1. InGa2Al3N6 (Cm), V_Al^{0} (site 2 of 3), 36-atom supercell: PBEsol cell spin magnetic moment 2.985 Bohr magnetons, largest local spin magnetic moment μ_spin 0.450 Bohr magnetons
2. ordered Sc3Ga0.5Al0.5C (P4/mmm), Ga_i^{0}, 30-atom simulation cell, with respect to the elemental phases: optB88-vdW (remark: doubtful: it includes the strain energy of another functional's geometry) defect formation energy 1.64 eV
3. LiNH2O3 (P21/c): optB88-vdW theoretical energy band gap 2.88 eV
4. MgCd2ZnTe4 (Cm), (010) surface, 11.5 Å film: PW91 E_vac − E_CBM 3.85 eV
5. matlockite-type BaFCl (P4/nmm): PW91 theoretical largest gap near E_F 5.463 eV, theoretical highest occupied to lowest unoccupied eigenvalue gap 5.463 eV
6. CaN2 (I4/mmm), (100) surface, 5.4 Å film: PBE density of electronic states g(E) within roughly 0.2 eV on either side of the Fermi level 0.637 states/eV per atom
7. (110) Ti3NbN4 surface (P4/mmm), 4.3 Å thick: PBE density of electronic states g(E) within roughly 0.2 eV on either side of the Fermi level 0.627 states/eV per atom
8. ScAlO3 (R3c): rigid-ion Morse (force field) modulus of rigidity (Hill average) 106.2 GPa, Young's modulus (Voigt–Reuss–Hill average) 272.9 GPa, elastic stiffness c11 408.2 GPa, elastic stiffness c12 170.7 GPa, elastic stiffness c13 119.4 GPa, elastic stiffness c33 302.4 GPa; vs experimental value: ScAlO3 (perovskite, Pnma): shear modulus 140 GPa (isotropic aggregate)
9. ordered MoS1.5Se0.5, isolated sheet: GFN1-xTB (tight binding) m_e* 0.55 mₑ
10. rock salt InTe: rVV10 theoretical energy band gap 0.00 eV; vs experimental value: InTe (tetragonal TlSe-type, I4/mcm): band gap 0.4 eV (77 K, scanning tunnelling spectroscopy)
11. ScIn3Te4 (I-42m), (100) surface, 12.4 Å film: PBE (remark: doubtful: it includes the strain energy of another functional's geometry) surface energy γ 0.06 J/m2
12. Ga3N2As (P3m1): r²SCAN density of electronic states g(E) within roughly 0.4 eV on either side of the Fermi level 0.090 states/eV per atom
13. As2Se3 (R-3m): r2SCAN+rVV10 (remark: doubtful: it includes the strain energy of another functional's geometry) E_form -0.10 eV/atom; vs experimental value: As2Se3 (rhomb): formation enthalpy -0.2125 eV/atom (298 K)
14. (11-20) NiAg surface (P-6m2), 8.1 Å thick: PBEsol (remark: doubtful) density of electronic states g(E) within roughly 0.2 eV on either side of the Fermi level 1.165 states/eV per atom
15. (100) CsTlP2S6 surface (Imm2), 14.2 Å thick: PBE E_vac − E_CBM 3.83 eV
16. Bi3SbTe6 (Cm), isolated sheet, number of layers: 2: r2SCAN+rVV10 (remark: doubtful) E_vac − E_VBM 5.07 eV
17. (100) Cu2TlTe2 surface (I4/mmm), 5.9 Å thick: PBEsol density of electronic states g(E) within roughly 0.2 eV on either side of the Fermi level 0.425 states/eV per atom
18. CuInO2 (P63/mmc), N_O, 6.25% N substitution: HSE06 theoretical largest gap near E_F 1.690 eV, theoretical highest occupied to lowest unoccupied eigenvalue gap 0.000 eV, largest local spin magnetic moment μ_spin 0.279 Bohr magnetons
19. RhPtNiAl3 (C2), Au substituting for Ni, 1 in 4: MACE-MPA-0 (machine-learned potential) substitutional energy 0.83 eV
20. GeBi2Te4, Ge_Te^{0} (next to 6 Bi) in a sheet, with +3% equibiaxial in-plane strain applied to a 28-atom cell: PBE (remark: doubtful) electron work function 5.02 eV
21. IrCoAl4 (P4/mmm), V_Al^{0}, 24-atom simulation cell, with respect to the elemental phases: PBEsol defect formation energy 2.03 eV
22. (100) FeCoNi surface (C2/m), 17.8 Å thick: LDA surface energy γ 2.48 J/m2
23. Ti6CN5 (C2/m), (100) surface, 9.0 Å film: PBE density of electronic states g(E) within roughly 0.2 eV on either side of the Fermi level 0.423 states/eV per atom
24. ordered K0.25Rb0.75CdCl3 (Im-3m): MACE-MPA-0 (machine-learned potential) cell volume per atom 29.6 Å³/atom
25. IrCu6Al (R-3m): LDA density of electronic states g(E) within roughly 0.4 eV on either side of the Fermi level 0.488 states/eV per atom
26. (11-20) ordered In0.5Ga0.5P0.5Sb0.5 surface (R3m), 6.4 Å thick: PBEsol average nearest-neighbour interatomic distance 2.463 Å, film thickness (nucleus to nucleus) 4.885 Å, smallest interatomic separation 2.308 Å
27. NbW3S3Se4Te (Cm): rev-vdW-DF2 cell volume per atom 20.5 Å³/atom
28. (11-20) PtNiAl3 surface (P3m1), 4.1 Å thick: PBEsol electron work function 4.76 eV
29. InGaAlN3 (Cm), Cd substituting for In (site 2 of 2), 1 in 6: PBE a 12.28 Å, cell parameter along the b axis 3.276 Å, cell parameter along the c axis 7.880 Å, average nearest-neighbor distance at the 4-coordinate dopant site 2.208 Å, volumetric strain based on volume per atom 0.115 %
30. Sr2Ca2SiGe (Pmn21), (100) surface, 7.4 Å film: PBE E_vac − E_VBM 2.13 eV
31. Cd3Zn2S3Se2 (R3m), (11-20) surface, 8.1 Å film: Stillinger-Weber (force field) surface energy γ 0.90 J/m2
32. low quartz (SiO2), (0001) facet, 9.1 Å thick: PBE+D4 (remark: doubtful: it includes the strain energy of another functional's geometry) surface energy γ 2.31 J/m2; vs experimental value: SiO2 (quartz, P3121): mean surface energy 0.78 J/m² (powder)